Calculated properties

formula; symmetry; functional; result; experiment
HfNb2CN2; P3m1, trigonal; PBE; density of electronic states g(E) within roughly 0.2 eV on either side of the Fermi level 0.408 states/eV per atom; -
cubic perovskite rubidium nickel trifluoride; -; r2SCAN; "lattice parameter a 4.059 angstrom; density 4.995 g/cc; mean nearest-neighbour (NN) spacing 2.198 angstrom"; "a = 4.074 Å; RbNiF3 (6H, P63/mmc): density = 4.74 g/cm³ (powder, X-ray density, X-ray diffraction)"